Computed values

According to AM05, the β-TaNO (001) surface (5.1 Å thick film) has an electron affinity of 4.7 eV.
According to HSE06@PBE, an isolated sheet of 3R-MoSe<sub>2</sub> (space group R3m) (2L) (remark: doubtful) has an electron affinity of 3.5 eV.
According to PBE+D3(BJ), a neutral tungsten interstitial (W<sub>i</sub>) in hexagonal WZrS<sub>4</sub> (space group P-6m2) (relative to the pure elements, supercell of 24 atoms) has a formation energy of 0.3 eV.
At the DFT (PBE) level, a silver dopant on a copper site (Ag<sub>Cu</sub>) in tetragonal WTaCuAl<sub>5</sub> (space group P4/mmm) (1 out of 4) shows a lattice constant a of 3.819 Å, a lattice constant c of 8.478 Å, a mean distance from the doped site to its 12 nearest neighbours of 2.820 Å and a change in volume per atom of 1.289 %.
At the MACE-MPA-0 (machine-learned potential) level, an isolated sheet of ordered Zr<sub>0.5</sub>Ti<sub>0.5</sub>SnS<sub>4</sub> shows an energy of mixing from TiSnS4 and ZrSnS4 as such sheets of 1.734 meV/atom.
According to rev-vdW-DF2, a sheet of 1T-PtSe2 (space group P-3m1) (4 layers) (remark: doubtful) has a density of states within about 0.2 eV of the Fermi level of 0.145 states/eV per atom.
According to HSE06 hybrid DFT, an isolated sheet of monoclinic SnSSe (space group Cm) (2L) has a calculated smallest direct gap of 1.538 eV.
According to DFT (PBE), the (110) surface of MnPdNiAl (space group P4mm) (8.3 Å film) has a work function of 4.6 eV.
At the r2SCAN meta-GGA level, a neutral antimony vacancy defect (v<sub>Sb</sub>) (next to 1 Al and 3 In) in trigonal In<sub>2</sub>AlSb<sub>3</sub> (space group P3m1) (supercell size: 24 atoms) shows a calculated gap between filled and empty levels of 0.000 eV.
According to r2SCAN meta-GGA, orthorhombic Fe<sub>3</sub>Co<sub>2</sub>Pt (space group Cmmm) has a net magnetic moment of 2.1 μB/atom.
According to DFT (PBE), a neutral germanium-on-tin antisite (Ge<sub>Sn</sub>) (site 2 of 3) in monoclinic Sn<sub>3</sub>GeSi<sub>8</sub> (space group Cm) (relative to the pure elements, supercell of 36 atoms) (remark: doubtful: it includes the strain energy of another functional's geometry) has a formation energy of -0.5 eV.
At the DFT (PBEsol) level, neutral lithium at an interstitial site (Li<sub>i</sub>) in tetragonal ordered Hf<sub>0.5</sub>Zr<sub>0.5</sub>Ge<sub>0.5</sub>Sn<sub>0.5</sub>O<sub>4</sub> (space group I-4) (supercell size: 24 atoms) shows a largest shift of a host atom of 0.247 Å.
According to PBE+U, a copper dopant on a zinc site (Cu<sub>Zn</sub>) in body-centered tetragonal ZnO (x_Cu = 25%) (remark: doubtful: the cell isn't fully relaxed) has a net spin moment of the cell of 1 μB and a largest spin moment on one atom of 0.546 μB.
According to DFT (PBEsol), cubic NiSe<sub>2</sub> (space group Pa-3) has a lattice constant a of 5.833 Å. As measured, it has a = 5.96 Å (pyrite).
According to HSE06@PBE, the monoclinic GaAlS<sub>3</sub> (100) surface (space group C2/m) (7.6 Å thick film) has an electron affinity of 4.4 eV.
According to PET-OMat-S (machine-learned potential), trigonal PdNiBi<sub>2</sub> (space group P-3m1) has a formation energy of -0.2 eV/atom.
According to MACE-MPA-0 (machine-learned potential), the tetragonal RuNiSi<sub>4</sub> (101) surface (space group P4/mmm) (6.4 Å thick film) has a surface energy of 1.1 J/m2.
According to r2SCAN meta-GGA, a neutral oxygen vacancy defect (v<sub>O</sub>) (4-fold site) in manganite (HMnO<sub>2</sub>) (supercell size: 32 atoms) has a net spin moment of the cell of 0.000 μB and a largest spin moment on one atom of 3.753 μB.
According to SCAN, trigonal ordered Sn<sub>1.5</sub>Si<sub>0.5</sub>GeC (space group P3m1) has a density of states within about 0.4 eV of the Fermi level of 0.197 states/eV per atom.
According to HSEsol, the trigonal AgCuCl<sub>2</sub> (11-20) surface (space group P3m1) (7.9 Å thick film) has an electron affinity of 3.8 eV.
According to DFT (PBE), orthorhombic NbVAsP (space group Imm2) has a volume of 16 Å³/atom.
According to DFT-LDA, the (101) surface of Mg2Ni (space group I4/mcm) (7.9 Å film) (remark: doubtful) has a density of states within about 0.2 eV of the Fermi level of 0.456 states/eV per atom.
At the MACE-MPA-0 (machine-learned potential) level, Si5C3 (space group P3m1) shows a volume of 12 Å³/atom.
According to HSE06@PBE, Ga4AlAs5 (space group Cm) has a calculated band gap of 1.1 eV. As measured, Al0.2Ga0.8As (alloy, F-43m) has a band gap of 1.7 eV (film, host layers of quantum well solar cell).
According to DFT (PBE), the (11-20) surface of InGaN2 (space group R3m) (5.1 Å film) has a surface energy of 1.3 J/m2.
At the PET-OMat-S (machine-learned potential) level, a neutral Te vacancy (site 1 of 4) in WMo3Te8 (space group P-6m2) (36-atom cell, from the pure elements) (remark: doubtful: it includes the strain energy of another functional's geometry) shows a formation energy of 2.2 eV.
According to DFT (PBEsol), hexagonal Co<sub>3</sub>Ge<sub>2</sub> (space group P-6m2) has a density of states within about 0.2 eV of the Fermi level of 0.947 states/eV per atom, a spin polarisation near the Fermi level of -31.90 % and a largest spin moment on one atom of 0.806 μB.
At the HSE06@PBE level, the orthorhombic CdHgZnTe<sub>3</sub> (010) surface (space group Imm2) (4.6 Å thick film) shows an electron affinity of 3.4 eV.
According to rVV10, rhombohedral GeS (space group R3m) has a volume of 22 Å³/atom. Measurements on GeS (Pnma) find a volume of 20.48 Å³/atom (diffraction).
According to PBE+D3(BJ), the rhombohedral ordered Mg<sub>0.5</sub>Cd<sub>0.5</sub>Se (11-20) surface (space group R3m) (10.8 Å thick film) has an ionization energy of 5.9 eV.
At the SevenNet-l3i5 (machine-learned potential) level, a hydrogen dopant on an oxygen site (H<sub>O</sub>) in cubic K<sub>2</sub>TaBiO<sub>6</sub> (space group Fm-3m) (1 out of 18) shows a substitution energy of 2.0 eV.
At the DFT (PBEsol) level, rhombohedral NiO (space group R-3m) shows a lattice constant a of 2.925 Å and a lattice constant c of 7.076 Å. As measured, it has a = 4.18 Å (NaCl type, rhombohedrally distorted).